First-principles data

Crystal & Symmetry & Case & experimental value & Functional & Remark & Result \\
\hline
Ag$_3$P & No. 194 & - & - & PBEsol & - & density 8.664 g/cm³; mean distance to the nearest neighbour 2.552 Å; lattice constant a 4.459 Å; lattice constant c 7.893 Å; mean distance from the Ag site to its first shell of neighbours 2.985 Å \\
NaNbS$_2$ & No. 194 & (10$\bar{1}$0) biaxial strain, ε = -1.5% & unstrained NaNbS2 (P63/mmc): volume = 17.81 Å³/atom (diffraction) & PBEsol & - & volume 17 Å³ per atom \\
Zn2SeTe & P3m1 & - & - & MACE-MPA-0 (machine-learned potential) & - & volume 27 Å³ per atom \\
rutile GeO2 & P42/mnm & at 12 GPa & GeO2 (rutile, P42/mnm) at ambient pressure: band gap = 4.68 eV & HSE06@PBE & - & computed band gap 4.1 eV \\
Sn$_6$C$_5$Ge & No. 25 & - & - & r²SCAN & - & density 6.566 g/cm³; mean distance to the nearest neighbour 2.230 Å; lattice constant a 3.663 Å; lattice constant b 11.19 Å; lattice constant c 5.216 Å; mean distance from the Sn site to its first shell of neighbours 2.217 Å \\
GaAl$_2$ & No. 164 & - & - & PET-MAD-S 1.6 (machine-learned potential) & - & lowest optical phonon at the zone centre (negative if imaginary) 73.00 cm⁻¹ \\
TiTaRu2 & P4/mmm & +2% biaxial strain in the (110) plane & - & r²SCAN & - & density of states within about 0.2 eV of the Fermi level 0.747 states/eV per atom; mean Fermi velocity 3.706 10⁵ m/s \\
TiNbS4 & Cmmm & - & - & PBE & doubtful: it includes the strain energy of another functional's geometry & formation energy -1.0 eV per atom \\